Computed values

DFT (PBEsol) gives tantalum pentoxide in No. 59 (pressurized to 10 GPa) a volume of 13.3 Å³ per atom. Measurements on Ta2O5 (Pmmm) at ambient pressure find a volume of 12.73 Å³/atom (diffraction).
DFT (PBE) predicts that CuPt-ordered In<sub>0.5</sub>Ga<sub>0.5</sub>Sb has a volume of 33.1 Å³ per atom.